According to PBEsol+DMFT at 600 K, Cs2NiFeO4 (space group Cm) (double counting: following, kelvin: 600) has a proportion of states on the magnetic ions at the poorer edge of the DMFT band gap, defined as 0 if the gap is absent or set by a broad band of 26 %.

According to r2SCAN, Mn2Be17 (space group R-3m) has a largest atomic magnetic moment of 3.18 μ_B, a J_s of 0.39 T, an absolute DOS spin polarization at E_F of 35 % and a lowest energy among non-FM spin configurations, referenced to FM of 142 meV per magnetic atom.

According to r2SCAN+rVV10, KNaPb2Se3 (space group Cc) has a mass per unit volume of 5.27 g/cm^3, a decomposition energy (negative if stable) of 61 meV/atom and a cohesive energy of 3.22 eV/atom.

According to an optimally tuned hybrid (PBE-based, with a spin-orbit correction), MgCd2WO6 (space group R3) has a calculated optimally tuned hybrid-functional separation between the lowest direct gap and the fundamental gap of 0.15 eV.

According to HSE06, HfO2 (space group P4/nbm) has a calculated VBM–CBM gap of 5.84 eV. As measured, HfO2 (monoclinic, P21/c) has a band gap of 5.7 eV.

According to r2SCAN, LaPtSi2 (space group Immm) has a mass per unit volume of 8.26 g/cm^3, a decomposition energy (negative if stable) of 91 meV/atom, a cohesive energy of 5.75 eV/atom and a Fermi-level density of states of 0.28 per eV per atom.

At the r2SCAN+U level, CsFe3(SeO3)2F6 (space group P-3m1) (remark: the magnetic order is undecided) shows a largest atomic magnetic moment of 4.07 μ_B, a J_s of 0.21 T and a lowest energy among non-FM spin configurations, referenced to FM of -97 meV per magnetic atom.

At the PBE level, Li4Au3 (space group I-43d) shows a mass per unit volume of 8.79 g/cm^3, a cohesive energy of 2.66 eV/atom and a Fermi-level density of states of 0.27 per eV per atom.

According to r2SCAN, PbEu2I6 (space group P4_2/m) has a mass per unit volume of 3.57 g/cm^3, a decomposition energy (negative if stable) of 19 meV/atom and a cohesive energy of 3.12 eV/atom.

At the r2SCAN+rVV10 with independent particles and G0W0's gap level, spinel CdIn2Se4 (gap: G0W0, wavelength: 589, thickness: 500) shows a variation of the optical absorption onset with polarisation of 0.00 eV, an optical absorption coefficient α at 589 nm of 5.08 per μm, a theoretical maximum solar cell efficiency for a film 500 nm thick of 22.0 % and an ion-clamped dielectric constant within the independent-particle approximation (IPA) of 7.60.

According to r2SCAN, SrLaNiO4 (space group I4mm) (remark: the magnetic order is undecided) has a net magnetic moment μ of 0.00 μB per atom.

According to GW (G₀W₀@r2SCAN), beta-SiC (start: r²SCAN) has a calculated VBM–CBM gap of 2.57 eV. When SiC (F-43m) is measured, the band gap is 2.4 eV (cubic 3C zincblende).